{"formula": "NbWMo6", "sg": "P4/mmm", "xc": "MS-B86bl", "calculated energy gap [eV]": 0.0}
{"formula": "monoclinic VMo2S4", "sg": "C2/m", "xc": "MS-PBEl", "cell volume per atom [Å³/atom]": 17, "measured": "volume = 16.03 Å³/atom (diffraction)"}
{"formula": "Mn6B2Si", "sg": "Immm", "case": "-2.4% biaxial strain in the (100) plane", "xc": "r2SCAN", "cell volume per atom [Å³/atom]": 9}
{"formula": "FeAl", "sg": "R-3m", "xc": "MACE-MPA-0 (machine-learned potential)", "remark": "not the ground state", "formation energy from the elements [eV per atom]": -0.2, "measured": "FeAl (Pm-3m): formation enthalpy = -51.04 kJ/mol (298 K)"}
{"formula": "monoclinic Fe4PtNi5", "sg": "C2/m", "xc": "SevenNet-0 (machine-learned potential)", "remark": "without LO-TO splitting", "highest Γ-point phonon frequency [1/cm]": 260}
{"formula": "Mo2Ag2CoAl3", "sg": "P4mm", "xc": "HISS", "remark": "doubtful", "cell volume per atom [Å³/atom]": 15}
{"formula": "tetragonal Cr2Ru3Al", "sg": "P4/mmm", "xc": "BEEF-vdW", "remark": "doubtful: it includes the strain energy of another functional's geometry", "formation energy from the elements [eV per atom]": -0.1}
{"formula": "hexagonal Ti3C2As", "sg": "P63/mmc", "case": "(10-10) plane strained biaxially by -3%", "xc": "PBEsol", "density of states within about 0.4 eV of the Fermi energy [states/eV per atom]": 0.377, "strain energy E_s [meV/atom]": 22.16, "mean in-plane normal stress in the tension-positive convention [GPa]": -10.78}
{"formula": "orthorhombic Cu7AuIn", "sg": "Imm2", "xc": "r2SCAN", "cell volume per atom [Å³/atom]": 13}
{"formula": "monoclinic ordered BaCa2Si1.5Ge0.5O7", "sg": "Pm", "xc": "PBEsol", "remark": "doubtful", "directionally averaged hole effective mass (harmonic mean) [m0]": 4.157}
{"formula": "tetragonal FePt6Ni", "sg": "P4/mmm", "xc": "EAM (force field)", "cell volume per atom [Å³/atom]": 14}
{"formula": "Y8C2BiAs3", "sg": "Amm2", "xc": "r2SCAN+SOC", "density of states within about 0.4 eV of the Fermi energy [states/eV per atom]": 0.665}
{"formula": "tetragonal YRuPO", "sg": "P4/nmm", "xc": "HISS", "density of states within about 0.2 eV of the Fermi energy [states/eV per atom]": 0.194}
{"formula": "orthorhombic Sc2Fe2Zn", "sg": "Immm", "xc": "PET-OMat-S (machine-learned potential)", "remark": "without LO-TO splitting", "highest Γ-point phonon frequency [1/cm]": 261}
{"formula": "rhombohedral RbYbSe2", "sg": "R-3m", "case": "(0001) plane strained biaxially by +0.5%", "xc": "CAM-B3LYP", "remark": "4f levels left out", "calculated energy gap [eV]": 5.7}
{"formula": "cubic Co2AlGe", "sg": "Fm-3m", "xc": "WC", "net spin moment [μB/atom]": 0.3}
{"formula": "monoclinic C2ZnN2Se2", "sg": "P21/c", "xc": "r2SCAN", "remark": "doubtful: it includes the strain energy of another functional's geometry", "formation energy from the elements [eV per atom]": 0.2}
{"formula": "orthorhombic Sc7Ni2Te2", "sg": "Imm2", "xc": "MGGAC", "calculated energy gap [eV]": 0.0}
{"formula": "monoclinic bismuth disulfide", "sg": "C2/m", "xc": "MACE-MPA-0+D3(BJ) (machine-learned potential)", "cell volume per atom [Å³/atom]": 26}
{"formula": "C2H6Hg", "sg": "P21/c", "case": "at 1.5 GPa", "xc": "PET-OMat-S+D3(BJ) (machine-learned potential)", "cell volume per atom [Å³/atom]": 10}
{"formula": "tetragonal Ti3MoRu3Co", "sg": "P4mm", "case": "+3% biaxial strain in (100), no Poisson relaxation", "xc": "PBEsol", "density of states within about 0.2 eV of the Fermi energy [states/eV per atom]": 0.609, "spin polarization around the Fermi energy [%]": -6.31, "maximum local spin moment [μB]": 1.377, "strain energy E_s [meV/atom]": 39.70, "mean in-plane normal stress in the tension-positive convention [GPa]": 14.24}
{"formula": "tetragonal silver hexafluorotantalate", "sg": "P42/mcm", "xc": "r2SCAN", "calculated minimum direct band gap [eV]": 3.976}
{"formula": "orthorhombic Hf2ZrGeSe8", "sg": "Cmmm", "xc": "PBEsol", "cell volume per atom [Å³/atom]": 25}
{"formula": "monoclinic FeCoPd4Ni10", "sg": "C2/m", "xc": "PBEsol", "net spin moment [μB/atom]": 0.7}